Calculated properties

* ZrTeS2 in Pm: r2SCAN+D3(BJ) volume 24.0 Å³/atom
* Fe1 Ni3 in Pmmn, under biaxial strain of -1% in the (001) plane: PBEsol volume 10.5 Å³/atom; vs experiment: unstrained Fe1 Ni3 (Pm-3m): volume = 11.14 Å³/atom (diffraction)